Computed values

Within PBEsol, the (100) face of Au$_{3}$Ag$_{2}$In$_{2}$ (C2/m) (slab thickness = 9.2 Å) is found to have a mean density of states in a window of roughly ±0.2 eV centred on E$_{F}$ of 0.320 states/eV per atom. BaSr3Po4 (Pm-3m) was studied in WC, where its harmonic average of the effective mass of holes over crystal directions equals 0.248 m_0. H$_{N}$ (site 1 of 2) in Ta$_{3}$CN$_{2}$ (P$\bar{6}$m2) (1 out of 16) was studied in HSE06, where its mean density of states in a window of roughly ±0.4 eV centred on E$_{F}$ equals 0.235 states/eV per atom. Within r2SCAN, the (100) face of RuRh$_{2}$Pt (I$\bar{4}$m2) (slab thickness = 9.5 Å) is found to have a mean nearest-neighbour distance of 2.635 Å, a slab thickness between the outermost nuclei of 7.557 Å and a minimum distance between any two atoms of 2.600 Å. Ta substituting for Zr (8-fold site) in Zr5GaSn3 (P63/mcm) (1 in 20) was studied in r2SCAN, where its mean density of states in a window of roughly ±0.4 eV centred on E$_{F}$ equals 0.566 states/eV per atom. Within r2SCAN, the (001) face of Sc$_{2}$IrO$_{6}$ (P4$_{2}$/mnm) (slab thickness = 18.7 Å) is found to have a mean nearest-neighbour distance of 1.944 Å, a slab thickness between the outermost nuclei of 16.93 Å and a minimum distance between any two atoms of 1.884 Å. Within rVV10, a 2D form of PtTe$_{2}$ (P6$_{3}$mc) (1-layer) is found to have an E$_{vac}$ − E$_{CBM}$ of 4.24 eV. Within r2SCAN, the (110) surface of Rh3Ni (Pmmm) (10.8 Å film) is found to have a WF of 5.15 eV. Within r2SCAN-L, a neutral Se interstitial in NaTi5Se8 (C2/m) (28-atom cell, from the pure elements) (remark: doubtful: it includes the strain energy of another functional's geometry) is found to have a defect formation energy of 1.04 eV. Within HISS, the (001) face of HfCoSi (Pnma) (slab thickness = 10.5 Å) is found to have a WF of 3.58 eV. The (001) face of Pb$_{3}$S$_{2}$Br$_{2}$ (C2/m) (slab thickness = 7.6 Å) was studied in MS-PBEl, where its E$_{vac}$ − E$_{CBM}$ equals 3.57 eV. Within LDA, a neutral As vacancy (site 5 of 5) in In7GaAs5Sb3 (Pm) (32-atom cell, from the pure elements) (remark: doubtful: it includes the strain energy of another functional's geometry) is found to have a defect formation energy of 2.47 eV. Within SevenNet-0 (machine-learned potential), neutral C$_{i}$ in MnPt$_{8}$ (I4/mmm) (27-site supercell, μ_Mn at the Mn-rich limit) is found to have a defect formation energy of 1.60 eV. As$_{Al}$ in τ-MnAl (1 out of 16) was studied in HSE12s (remark: doubtful), where its total magnetic moment per cell equals 59.23 μB. The (100) face of KAgF$_{3}$ (Pnma) (slab thickness = 9.2 Å) was studied in r2SCAN+rVV10, where its WF equals 6.35 eV. HfZrTaSe$_{6}$ (P3m1) was studied in r2SCAN+D3(BJ), where its mean density of states in a window of roughly ±0.4 eV centred on E$_{F}$ equals 0.267 states/eV per atom. PtSeS (P2/m) was studied in PET-OMAD-S (machine-learned potential) (remark: doubtful: it includes the strain energy of another functional's geometry), where its formation enthalpy equals -0.41 eV/atom. Within r2SCAN, AgCo$_{4}$MnSe$_{8}$ (F$\bar{4}$3m) is found to have a length of lattice vector a of 10.20 Å, a density of 6.452 g/cm3, a mean nearest-neighbour distance of 2.401 Å and a mean Se–neighbor distance (4 nearest neighbors) of 2.420 Å. Within BEEF-vdW, the (110) surface of K2NaZnF6 (Fm-3m) (8.8 Å film) is found to have a mean density of states in a window of roughly ±0.2 eV centred on E$_{F}$ of 0.796 states/eV per atom. I$_{Te}$ (4-fold site) in Sc$_{3}$Te$_{4}$ (P$\bar{1}$) (1 out of 20) was studied in GAM (remark: doubtful: it includes the strain energy of another functional's geometry), where its substitutional energy equals 0.09 eV. Al$_{In}$ in PdZnIn$_{4}$ (P4/mmm) (1 out of 16) was studied in r2SCAN, where its mean density of states in a window of roughly ±0.4 eV centred on E$_{F}$ equals 0.308 states/eV per atom. Within PBEsol, BeZnSi$_{2}$P$_{4}$ (Ama2) is found to have a mean density of states in a window of roughly ±0.4 eV centred on E$_{F}$ of 0.080 states/eV per atom. Within BLYP, Si substituting for N (site 1 of 3) in InAl5N3P3 (P3m1) (1 in 12) is found to have a mean density of states in a window of roughly ±0.4 eV centred on E$_{F}$ of 0.055 states/eV per atom. In the lab, CdS (F-43m) shows a volume of 24.81 Å³/atom (diffraction). Within PBEsol, CdS (R3m) is found to have a mean atomic volume of 24.7 A^3/atom. As measured, As2Te3 (monoclinic, P21/c) has a hole mass of 0.5 m_e (density-of-states). β-As$_{2}$Te$_{3}$ (R$\bar{3}$m) was studied in r2SCAN+D3(BJ) (remark: doubtful: the gap is so narrow that the bands may be inverted), where its harmonic average of the effective mass of holes over crystal directions equals 0.152 m_0. Zr$_{5}$Zn$_{2}$Sn (Fmmm) was studied in PBEsol, where its mean density of states in a window of roughly ±0.4 eV centred on E$_{F}$ equals 1.336 states/eV per atom. Within HISS, WN$_{2}$ (P6$_{4}$22) is found to have a computed lowest direct band-gap energy E$_{dir}$ of 2.222 eV. Within HSE06, a neutral Pt vacancy (site 2 of 4) in WPt9In2 (P4/mmm) (24-atom cell) is found to have a mean density of states in a window of roughly ±0.4 eV centred on E$_{F}$ of 0.333 states/eV per atom. Within PBEsol, Au$_{3}$Ag$_{8}$ (C2/m) is found to have a formation enthalpy of -0.05 eV/atom. Within r2SCAN+rVV10, a neutral La-on-Ni antisite (site 1 of 5) in LaScNi10 (Pmmm) (24-atom cell, from the pure elements) (remark: doubtful: it includes the strain energy of another functional's geometry) is found to have a defect formation energy of 1.73 eV. Ag$_{Mg}$ in sellaite (MgF$_{2}$) (1 out of 8) was studied in r2SCAN, where its total magnetic moment per cell equals 1 μB and its max. atomic spin moment m$_{s}$ equals 0.640 μB. The (110) surface of MgScIrNi (F-43m) (11.0 Å film) was studied in HSE06, where its WF equals 3.90 eV.